tungsten aluminum carbide W<sub>3</sub>AlC<sub>2</sub> (No. 194)
functional: GGA-PBEsol
C<sub>33</sub>: 399.7 GPa
C<sub>44</sub>: 108.2 GPa

strontium dioxide (SrO<sub>2</sub>) (No. 139)
functional: r²SCAN+rVV10
C<sub>33</sub>: 152.7 GPa
C<sub>44</sub>: 37.67 GPa
Poisson's ratio (Voigt–Reuss–Hill average): 0.262
polycrystalline longitudinal elastic wave velocity v<sub>l</sub>: 5.767 km/s
aggregate shear-wave velocity V<sub>S</sub>: 3.274 km/s
θ<sub>D</sub>^el: 452.7 K

wurtzite indium(III) phosphide (No. 186)
functional: GGA-PBE
C<sub>33</sub>: 119.4 GPa
C<sub>44</sub>: 25.76 GPa
Poisson's ratio (Voigt–Reuss–Hill average): 0.278
calculated Vickers hardness (empirical relation): 4.670 GPa
polycrystalline longitudinal elastic wave velocity v<sub>l</sub>: 4.689 km/s
aggregate shear-wave velocity V<sub>S</sub>: 2.599 km/s
experimental value: InP (F-43m): Poisson's ratio = 0.292 (isotropic average of measured elastic constants), transverse speed of sound = 3.1 km/s; InP (zincblende, F-43m): Knoop hardness = 535 kgf/mm² (300 K), longitudinal speed of sound = 5.13 km/s (300 K)

ordered MgZr<sub>0.5</sub>Hf<sub>0.5</sub>O<sub>3</sub> (No. 123)
functional: GGA-PBE
C<sub>33</sub>: 341.5 GPa
C<sub>44</sub>: 47.15 GPa
Poisson's ratio (Voigt–Reuss–Hill average): 0.306
polycrystalline longitudinal elastic wave velocity v<sub>l</sub>: 7.191 km/s
aggregate shear-wave velocity V<sub>S</sub>: 3.801 km/s
θ<sub>D</sub>^el: 529.1 K

CsI (P63/mmc), at 1 GPa
functional: GGA-PBE
C<sub>33</sub>: 21.33 GPa
C<sub>44</sub>: 8.94 GPa

CsTlI2 (P4/mmm, no. 123)
functional: GGA-PBE
C<sub>33</sub>: 26.51 GPa
C<sub>44</sub>: 2.06 GPa
Poisson's ratio (Voigt–Reuss–Hill average): 0.339
polycrystalline longitudinal elastic wave velocity v<sub>l</sub>: 1.856 km/s
aggregate shear-wave velocity V<sub>S</sub>: 0.916 km/s
θ<sub>D</sub>^el: 86.18 K

Ti2S3Se (P3m1)
functional: LDA
C<sub>33</sub>: 59.87 GPa
C<sub>44</sub>: 21.23 GPa

B4 magnesium selenide
functional: GGA-PBE
C<sub>33</sub>: 69.24 GPa
C<sub>44</sub>: 14.69 GPa
Poisson's ratio (Voigt–Reuss–Hill average): 0.344
polycrystalline longitudinal elastic wave velocity v<sub>l</sub>: 4.567 km/s
aggregate shear-wave velocity V<sub>S</sub>: 2.230 km/s
θ<sub>D</sub>^el: 248.9 K